First-principles data

crystal	symmetry	case	measured	functional	remark	result
In2 N5 Sc2 Y1	R-3m, rhombohedral	uniaxial strain ε = +1% along [1-100]	-	PBEsol	-	mean lateral strain ε_lat -0.236 %
sodalite-type magnesia	-	-	MgO (Fm-3m): band gap = 7.7 eV (approximate)	PBE+D4	-	calculated minimum direct band gap 2.906 eV
ordered Al0.5Ga0.5N	P-6m2, hexagonal	-	-	PBE+D3(BJ)	-	calculated Eg 1.63 eV
Ge1 P2 Pb1	P3m1, trigonal	-	-	PET-OMat-S+D3(BJ) (machine-learned potential)	-	atomic volume 26.8 Å3/atom
Fe1 Na1 O6 Y2	R-3, rhombohedral	-	-	WC+U	-	maximum local spin moment 2.923 μ_B
Co1 Fe3 Ni4 Pd4	Pmm2, orthorhombic	+0.8% biaxial strain parallel to (001)	-	PBEsol	-	net magnetic moment μ 1.20 μ_B/atom
ZrS2 (zirconium(IV) sulfide)	-	two-dimensional crystal, at the lattice parameters of ZrSe2	-	LDA	-	calculated Eg 1.31 eV
3C-aluminium nitride	-	-	AlN (F-43m): smallest direct gap = 5.93 eV (film, spectroscopic ellipsometry)	HSE06	-	calculated minimum direct band gap 5.345 eV
Co3 Ni2 Si10	Immm, orthorhombic	-	-	GFN1-xTB (tight binding)	-	atomic volume 14.1 Å3/atom
MnBi (manganese bismuthide)	P6_3/mmc, hexagonal	-1.5% biaxial strain parallel to (11-20)	MnBi (P63/mmc): net moment = 2.05 μB/atom (at 5 K, by magnetometry, on a single crystal)	PBE	-	net magnetic moment μ 1.79 μ_B/atom
cubic ZrO2	Fm-3m	-	ZrO2 (phase not stated): formation enthalpy = -1100.6 kJ/mol, or -3.8023 eV/atom (298 K)	PBE	doubtful: it includes the strain energy of another functional's geometry	formation energy -3.30 eV/atom
Nb2CN	Fd-3m	-	-	vdW-DF-cx	-	density of electronic states g(E) within roughly 0.4 eV on either side of the Fermi level 0.359 states/eV per atom
As1 Ga3 P2	P3m1, trigonal	-	-	PBE+D3(BJ)	doubtful: it includes the strain energy of another functional's geometry	formation energy -0.36 eV/atom
Co1 Ni1 Si1	F-43m, cubic	-	-	PBE	-	density of electronic states g(E) within roughly 0.2 eV on either side of the Fermi level 1.598 states/eV per atom; average band velocity magnitude at EF 1.902 10⁵ m/s; spin polarization P close to the Fermi level -67.50 %; maximum local spin moment 1.338 μ_B
Ag2NiSn	Pmmn	-	-	PBE	-	formation energy 0.09 eV/atom
Al1 B1 N2	P3m1, trigonal	-	-	PW91	-	effective mass of electrons 0.50 m0
Cu1 La4 Li1 O8	Cmmm, orthorhombic	uniaxial strain ε = +2.4% along [100]	unstrained Cu1 La4 Li1 O8 (Cmmm): volume = 12.96 Å³/atom (diffraction)	PET-MAD-S 1.6 (machine-learned potential)	-	atomic volume 13.0 Å3/atom
Cd3Br4Cl2	P-1	-2.4% biaxial strain in the (100) plane	-	LDA	-	strain energy Es 6.519 meV/atom; direction-averaged in-plane stress σip (positive for tension) -1.698 GPa
C1 Ge1 Si1 Sn1	P3m1, trigonal	under an applied pressure of 2 GPa	-	rev-vdW-DF2	-	density of electronic states g(E) within roughly 0.2 eV on either side of the Fermi level 0.182 states/eV per atom
Ca1 Co2 Ge2	I4/mmm, tetragonal	-	-	PBEsol	-	ρ × λ parallel to the c axis 13.24 10⁻¹⁶ Ω m²
BN (boron nitride)	Fmm2, orthorhombic	-1.2% biaxial strain parallel to (010)	-	r²SCAN+rVV10	-	strain energy Es 9.489 meV/atom; direction-averaged in-plane stress σip (positive for tension) -14.32 GPa
Ga4PAsSb2	Cm	+0.8% biaxial strain in the (001) plane	-	optB88-vdW	-	strain energy Es 1.093 meV/atom; direction-averaged in-plane stress σip (positive for tension) 0.801 GPa
Ga1 K1 Mg2	F-43m, cubic	-	-	PET-MAD-S 1.6 (machine-learned potential)	-	atomic volume 26.0 Å3/atom
F6 Na1 Rb1 Ti1	F-43m, cubic	-	-	r²SCANh	-	calculated Eg 6.38 eV
ordered ZrCoP0.5Sb0.5	R3m, rhombohedral	-	-	PBE	-	lowest ω_opt(Γ) (< 0 if imaginary) 122.7 1/cm
As4 Fe3 Mg3	P-43m, cubic	-	-	PBEsol	not the ground state	spin polarization P close to the Fermi level -36.99 %; maximum local spin moment 1.341 μ_B
TlCl (thallous chloride)	Pm-3m, cubic	-	volume = 29.68 Å³/atom (diffraction)	PBE	-	atomic volume 29.5 Å3/atom
PtS2 (platinum(IV) sulfide)	P-3m1, trigonal	uniaxial strain ε = -1.6% along [1-100]	PtS2 (P-3m1): highest zone-centre phonon = 343 cm⁻¹ (film, Raman)	PET-MAD-S 1.6+D3(BJ) (machine-learned potential)	doubtful: it relaxed to a cell whose proportions differ from the given one's by over 8%; without LO-TO splitting	highest Γ-point phonon frequency 356 1/cm
BiTaO4	Cmc21	-	BiTaO4 (Pnna): volume = 13.72 Å³/atom (diffraction)	PBE	-	atomic volume 14.5 Å3/atom
Nb3 O8 V1	Cmmm, orthorhombic	uniaxial strain ε = +2.4% along [001]	-	LAK	-	calculated Eg 0.00 eV
N3 Ti2 Zr1	I4/mmm, tetragonal	-	-	LAK	-	density of electronic states g(E) within roughly 0.2 eV on either side of the Fermi level 0.383 states/eV per atom
4H-carborundum	P6_3mc, hexagonal	uniaxial strain ε = +0.8% along [1-100]	-	PBEsol	-	lowest ω_opt(Γ) (< 0 if imaginary) 187.4 1/cm